## C3H5N9 in P-1, at 3 GPa
r²SCAN+D3(BJ)-ATM results
atomic volume: 8 Å3/atom
experimental value: C3H5N9 (P-1) at ambient pressure: volume 9.92 Å³/atom (150 K, diffraction)

## Y₅Se₄S in I4/mmm, No. 139
PET-OMAD-S (machine-learned potential) results
incompressibility: 86 GPa